Experimentally, Ni3Nb (Pmmn) has a volume of 12.44 Å³/atom (diffraction). When Ni3Nb [Pmmn, orthorhombic] is calculated with vdW-DF2, the volume per atom is 13.3 Å3/atom.
When B2 AlPd is calculated with MS2, the volume per atom is 14.1 Å3/atom.
Experimentally, U3Si (I4/mcm) has a volume of 19.77 Å³/atom (diffraction). We ran DFT (PBEsol) on U3Si [I4/mcm] and found that its volume per atom is 18.4 Å3/atom.
As measured, PdTi (Pm-3m) has a volume of 16.08 Å³/atom (diffraction). When B19 PdTi is calculated with HSE06+D3, the volume per atom is 14.7 Å3/atom.
Experimentally, CoGa3 (P42/mnm) has a volume of 15.60 Å³/atom (diffraction). We ran DFT (PBE) on CoGa3 [P42/mnm] and found that its volume per atom is 15.9 Å3/atom.
When Pd3Y (Pm-3m) is measured, the volume is 16.83 Å³/atom (diffraction). When L12 Pd3Y [Pm-3m, cubic] is calculated with DFT (PBEsol), the volume per atom is 16.7 Å3/atom.
We ran HSEsol on AuHf [P4/nmm, tetragonal] and found that its volume per atom is 18.9 Å3/atom.
Experiment gives OsSb2 (Pnnm) a volume of 20.95 Å³/atom (diffraction). When marcasite-type OsSb2 is calculated with vdW-DF3-opt2, the volume per atom is 21.8 Å3/atom.
Experimentally, Mo3Fe2O8 (P63mc) has a volume of 11.16 Å³/atom (diffraction). We ran HSE06+D3 on kamiokite (Mo3Fe2O8) (remark: D3 may have made this false) and found that its volume per atom is 11.0 Å3/atom.
In the lab, LaSe (Fm-3m) shows a volume of 27.65 Å³/atom (diffraction). When rock-salt LaSe [Fm-3m, cubic] is calculated with r2SCAN meta-GGA, the volume per atom is 28.4 Å3/atom.
When Rb3Ti3O20P5 [Pca2_1, orthorhombic] is calculated with vdW-DF3-opt2, the volume per atom is 13.9 Å3/atom.
Experiment gives LiCl (Fm-3m) a volume of 17.00 Å³/atom (diffraction). When rock-salt LiCl [Fm-3m] is calculated with rVV10, the volume per atom is 16.7 Å3/atom.
Experiment gives HfPbO3 (Pbam) a volume of 14.10 Å³/atom (100 K, diffraction). We ran MS2 on HfPbO3 [Pbam, orthorhombic] and found that its volume per atom is 13.9 Å3/atom.
We ran r²SCAN+D4 on Cu2SrO2 [I4_1/amd, tetragonal] and found that its volume per atom is 14.4 Å3/atom.
Measurements on ZrN (Fm-3m) find a volume of 11.99 Å³/atom (diffraction). When rock-salt ZrN [Fm-3m] is calculated with r²SCAN+D3, the volume per atom is 11.9 Å3/atom.
In experiments on SrNa2GeS4 (R3c), the volume is 23.15 Å³/atom (296 K, diffraction). We ran rev-vdW-DF2 on SrNa2GeS4 [R3c, rhombohedral] and found that its volume per atom is 23.2 Å3/atom.